## rock-salt ZrC (Fm-3m), (001) surface, 7.0 Å film
SevenNet-0 (machine-learned potential) results
surface energy: 1.76 J/m2
observed: ZrC (Fm-3m): mean surface energy 0.9 J/m²

## ytterbium (Fm-3m), neutral interstitial Yb (Yb_i), 27-atom cell, from the pure elements
PET-OMat-S (machine-learned potential) results
formation energy: 2.76 eV

## ε-Ag3Sn (Pmmn)
AM05 results
density of states within about 0.2 eV of the Fermi level: 0.249 states/eV per atom

## HfNbSe4 (P2/m), two-dimensional crystal, 2 layers
PBE+D3(BJ) results
cleavage energy: 0.57 J/m2

## In3GaTe4 (I422)
DFT-PBE results
volume: 32.4 Å³/atom

## Si2CGe(100) (Pmn2_1), 3.4 Å film
WC results
electron affinity: 4.05 eV

## boron nitride (Fmm2), two-dimensional crystal, 3 layers
rev-vdW-DF2 results
ionization energy: 5.88 eV

## TaSnSe4 (P2/m)
PBE+D3(BJ) results
remark: doubtful: the cell's symmetry or starting geometry may have kept it from a lower structure
mean distance to the nearest neighbour: 2.620 Å

## indium(III) phosphide
HSE06@PBE results
calculated band gap: 1.34 eV
observed: band gap 1.35 eV (sphalerite, at Γ)

## BST50 (I4mm), substitutional Sb impurity at the Ti site (Sb_Ti), 1 in 6
DFT-PBE results
remark: doubtful
lattice constant c: 8.043 Å
change in volume per atom: 0.447 %

## ordered Mg0.25Zn0.75O(11-20) (P3m1), 4.9 Å film
PET-OMat-S+D3(BJ) (machine-learned potential) results
surface energy: 1.35 J/m2

## magnesium silicon nitride(11-20) (R3m), 9.3 Å film
DFT (r2SCAN) results
remark: doubtful: it includes the strain energy of another functional's geometry
surface energy: 1.08 J/m2

## Ni3Sn (P63/mmc), (0001) surface, 6.4 Å film
DFT-PBE results
remark: doubtful
density of states within about 0.2 eV of the Fermi level: 1.119 states/eV per atom

## Zr3TaC4 (R-3m)
DFT-PBEsol results
density of states within about 0.4 eV of the Fermi level: 0.235 states/eV per atom

## Ga3Sc2AlN6 (P31m)
DFT-PBE results
mean electron effective mass: 0.23 m_e

## Fe2CoNi (P4/mmm)
DFT-PBEsol results
density of states within about 0.2 eV of the Fermi level: 1.183 states/eV per atom
mean Fermi velocity: 2.429 10⁵ m/s
spin polarisation near the Fermi level: -75.21 %
largest spin moment on one atom: 2.682 μB

## Mg4AsCl5 (P-62m)
DFT-PBEsol results
mean electron effective mass: 0.30 m_e

## NbWSe4 (P-6m2)
r2SCAN+D3(BJ) results
density of states within about 0.4 eV of the Fermi level: 0.376 states/eV per atom

## KAlGeO4 (P31c), Bi substituting for Ge, 1 in 6
DFT-PBEsol results
remark: doubtful
substitution energy: 3.96 eV

## Sr2TiNbO6 (I4/m), substitutional Sc impurity at the Sr site (Sc_Sr), 1 in 6
DFT-PBEsol results
substitution energy: 1.59 eV

## Hf2ZrTi2N5(010) (Imm2), 6.6 Å film
DFT (LDA) results
work function: 2.61 eV

## ordered Hf0.75Ti0.25S2 (P2/m), two-dimensional crystal, 2 layers
r2SCAN+D3(BJ) results
calculated band gap: 0.91 eV

## ordered Ga0.5Al0.5P (P-4m2)
GFN1-xTB (tight binding) results
volume: 21.9 Å³/atom

## FeNiAs4(11-20) (R-3m), 8.2 Å film
DFT (LDA) results
remark: doubtful
density of states within about 0.2 eV of the Fermi level: 0.650 states/eV per atom

## ordered ZrS1.5Te0.5 (P3m1), neutral S-site vacancy (V_S) (site 1 of 3), 24-atom cell, from the pure elements
r2SCAN+D3(BJ)-ATM+SOC results
remark: doubtful: it includes the strain energy of another functional's geometry
formation energy: 2.14 eV

## NbSbF (R3m), (11-20) surface, 6.1 Å film
DFT-PBE results
work function: 4.49 eV

## rock-salt titanium monocarbide(110) (Fm-3m), 15.3 Å film
vdW-DF results
density of states within about 0.2 eV of the Fermi level: 0.323 states/eV per atom

## NbZrCN(110) (P4/mmm), 6.7 Å film
DFT (LDA) results
density of states within about 0.2 eV of the Fermi level: 0.442 states/eV per atom

## NbMo (I41/amd), (110) surface, 6.7 Å film
DFT-PBE results
remark: doubtful: the k-mesh, or the interpolation on it, may be too coarse
density of states within about 0.2 eV of the Fermi level: 1.149 states/eV per atom

## magnesia
DFT-PBE results
volume: 9.8 Å³/atom
observed: volume 9.34 Å³/atom (diffraction)

## InGa6AlN8 (Pm), neutral N-site vacancy (V_N) (site 8 of 8), 32-atom cell, from the pure elements
PET-OMat-S (machine-learned potential) results
formation energy: 3.26 eV

## Ag5CuSn2 (Pm), substitutional Au impurity at the Ag site (Au_Ag) (site 2 of 5), under +0.8% of biaxial strain in the (001) plane (on the ordered crystal's own axes), 20% Au
DFT-PBEsol results
density of states within about 0.4 eV of the Fermi level: 0.275 states/eV per atom